Crystal & Symmetry & Case & Functional & Remark & Result & experiment \\
\hline
alpha-tungsten monoboride(105) & - & - & r²SCAN & - & work function 4.96 eV & - \\
potassium gadolinium tin oxide KGdSnO4 & P-42_1m, #113 & - & r²SCAN & the magnetic order is undecided & net magnetic moment 0.00 μB per atom & - \\
PbCdI4 & P21/c & ion: Mn2+ & r2SCAN+U, scaled to measurement & - & energy of Mn²⁺'s emission from r2SCAN+U 2.28 eV & - \\
MgHf4N2S4 & P2/m, #10 & - & r²SCAN & - & density 8.26 g/cm³; energy above competing phases 68 meV/atom; cohesive energy 6.17 eV/atom; states at Fermi level 0.14 per eV per atom & - \\
Ca5Ni6Rh6Ga7 & R-3m & - & r²SCAN & - & shear modulus 57 GPa; Young's modulus 148 GPa & - \\
Na2Ca(O2)2 & I-42d, #122 & - & r²SCAN & - & electron self-trapping energy 1.85 eV; depth of the self-trapped electron's level 3.29 eV & - \\
LaLu14AgBi16O48 & P1 & no spin & r2SCANh & - & formation energy -2.38 eV per atom & - \\
gallium(II) telluride (GaTe) & R3m, #160 & - & HSE06 & - & calculated band gap 1.28 eV & GaTe (monoclinic layered, C2/m): band gap 1.66 eV (photoluminescence) \\
Na3LuY2(P2S6)3(0001) & P1, #1 & - & r2SCAN+rVV10 & - & semilocal ionisation energy 7.06 eV; semilocal electron affinity 4.13 eV & - \\
monoclinic dysprosia & - & - & r²SCAN & - & depth of the self-trapped hole's level 1.83 eV; hole self-trapping energy 0.50 eV & - \\
La16O23(O2) & P1, #1 & - & r²SCAN & - & shear modulus 42 GPa; Young's modulus 113 GPa & - \\
Ba4Au2Sc2HfO8 & C2/m, #12 & - & r²SCAN & - & net magnetic moment 0.00 μB per atom & - \\
LaNi2Rh3 intermetallic & P6/mmm, #191 & (11-22) slab, no spin & r²SCAN & - & surface energy 2.10 J/m² & - \\
anti-bixbyite magnesium phosphide & - & - & r2SCAN+rVV10 & - & density 2.08 g/cm³; cohesive energy 3.32 eV/atom & density 2.06 g/cm³ (cubic, anti-Mn2O3 type) \\
Nb5Ge3C & P6_3/mcm, #193 & - & r2SCAN+rVV10 & - & volume 15.2 Å³ per atom & - \\
hexagonal Mg2Ni & P6222 & - & r²SCAN & - & density 3.55 g/cm³; cohesive energy 2.81 eV/atom; states at Fermi level 0.467 per eV per atom & density 3.46 g/cm³ (Mg2Ni type) \\
Na3Ga2(PO4)3 & Ia-3d, #230 & - & r²SCAN & - & bulk modulus 133 GPa & - \\
Si3As2H6 & I-43m & - & r²SCAN & - & calculated least direct gap 3.43 eV & - \\
lead tin telluride PbSn7Te8 & Pmmm, #47 & - & r2SCAN+rVV10 & - & density 6.67 g/cm³; energy above competing phases 2 meV/atom; cohesive energy 3.27 eV/atom & - \\
LiMg2AlF8 & P-421m & - & HSE06 & - & calculated band gap 8.74 eV & - \\
copper cobalt palladium telluride CuCo2PdTe6 & P-31m, #162 & (0001) slab, sites: 1 & RPA, on RPBE's structures & - & adsorption energy of CH3 in the RPA 0.84 eV & - \\
lanthanum magnesium tin oxide La10Mg4Sn5O30 & P-1, #2 & - & HSE06 & - & calculated band gap 1.48 eV & - \\
gadolinium scandium sulfide GdSc3S6 & P2_1/m, #11 & - & r2SCAN, with faces that a learned potential relaxed and DFT didn't & - & formation energy of a 5 nm particle, from slabs that a learned potential relaxed and DFT didn't -2.074 eV per atom & - \\
Zr3O3N2(010) & C2/c, #15 & - & r²SCAN & - & surface energy 1.09 J/m² & - \\